At the DFT-PBEsol level, Sr2Mg2SiGe (Pmc2_1, No. 26) shows a calculated band gap of 0.0 eV. According to DFT (LDA), MoBiAs (Cmc21) has an enthalpy of formation of 0.2 eV/atom. According to DFT-r2SCAN, W3VCN (Imm2, No. 44) (-1.5% equibiaxial strain in (010)) has a cell volume per atom of 11 A^3/atom. At the DFT-PBEsol level, TaV3O10 (P1) shows a bulk modulus of 116 GPa. At the mBEEF level, AuAlS2 (I-42d, No. 122) shows a cell volume per atom of 21 A^3/atom. According to DFT-PBEsol, SrCaMn4P4 (Cmmm, No. 65) has a mass per unit volume of 5.043 g/cm3, an average nearest-neighbour interatomic distance of 2.398 angstrom, a lattice parameter along the a axis of 5.351 angstrom, a unit cell dimension b of 10.84 angstrom, a lattice parameter c of 5.352 angstrom and a mean separation ⟨d⟩ between calcium and its 16 closest neighbors of 3.191 angstrom. According to DFT-HSE06, Hf2Si (I4/mcm) (+1.2% biaxial strain in the (001) plane) has a DOS near EF (about ±0.2 eV) of 0.332 states/eV per atom, an E_strained − E_unstrained of 5.082 meV per atom and a mean in-plane normal stress in the tension-positive convention of 3.605 GPa. According to DFT (LDA), TiMoRu2 (Cmcm, No. 63) (remark: doubtful: it includes the strain energy of another functional's geometry) has an enthalpy of formation of -0.3 eV/atom. According to DFT-PBEsol, SnZn4Se5 (Imm2, No. 44) has a cell volume per atom of 25 A^3/atom. At the DFT-r2SCAN level, InGaAlN3 (P3m1, No. 156) (-1% equibiaxial strain in (11-20)) shows a cell volume per atom of 12 A^3/atom. According to DFT-PBEsol, BaCaCu4Si4N2 (Cmmm, No. 65) has a DOS near EF (about ±0.4 eV) of 0.298 states/eV per atom and a Γ-point frequency of the computational cell's topmost phonon branch of 967.3 1/cm. At the rev-vdW-DF2 level, SiO2 (P6_322, No. 182) (remark: without LO-TO splitting) shows a maximum zone-center phonon frequency (no LO-TO splitting) of 1244 1/cm. When SiO2 (P42/mnm) is measured, the highest zone-centre phonon is 966.2 cm⁻¹ (Raman). At the DFT-r2SCAN level, RuAl (P2_13, No. 198) (lattice fixed to that of PtAl) shows an average nearest-neighbour interatomic distance of 2.482 angstrom and an average Ru-site bond length (7 nearest neighbors) of 2.617 angstrom. At the SCAN level, TiSn3SSe7 (P3m1, No. 156) (remark: doubtful: it includes the strain energy of another functional's geometry) shows an enthalpy of formation of -0.6 eV/atom. At the MS2 level, WNi3 (P6_3/mmc, No. 194) shows a calculated band gap of 0.0 eV. At the r²SCAN0 level, ordered In0.2Al0.8Sb (I-4, No. 82) shows a calculated minimum direct band gap of 2.630 eV. According to DFT-r2SCAN, YMn2O6 (P-31m, No. 162) has a DOS near EF (about ±0.2 eV) of 0.517 states/eV per atom, a spin polarization near EF of 100 %, a VRH shear modulus G of 67.24 GPa, a VRH-averaged elastic modulus E of 178.6 GPa, an elastic modulus C11 of 301.5 GPa and an elastic modulus C12 of 148.3 GPa. According to rev-vdW-DF2, AgLaRu2Ge2 (P4mm, No. 99) has an enthalpy of formation of -0.4 eV/atom. According to DFT-r2SCAN, Ba2GaTaO6 (Fm-3m, No. 225) has an enthalpy of formation of -3.1 eV/atom. At the DFT (LDA) level, Ag3In2GaO6 (C2/m, No. 12) (remark: doubtful) shows a hole eff. mass (directional harmonic avg.) of 0.648 m₀. According to DFT-r2SCAN, Ti2TaW5 (C2/m, No. 12) (+1.5% equibiaxial strain in (001)) (remark: without LO-TO splitting) has a maximum zone-center phonon frequency (no LO-TO splitting) of 294 1/cm. At the MS-PBEl level, rutile-type ZrO2 (P42/mnm) (+1% biaxial strain in the (001) plane) shows an E_strained − E_unstrained of 2.388 meV per atom and a mean in-plane normal stress in the tension-positive convention of 3.168 GPa. At the DFT-r2SCAN level, ZrNb5N6 (P-6m2, No. 187) shows a mass per unit volume of 8.156 g/cm3, an average nearest-neighbour interatomic distance of 2.211 angstrom, a lattice parameter along the a axis of 2.998 angstrom, a lattice parameter c of 16.73 angstrom and an average Zr-site bond length (6 nearest neighbors) of 2.271 angstrom. At the SevenNet-0 (machine-learned potential) level, TaAsO5 (P4/nmm, No. 129) shows an enthalpy of formation of -2.0 eV/atom.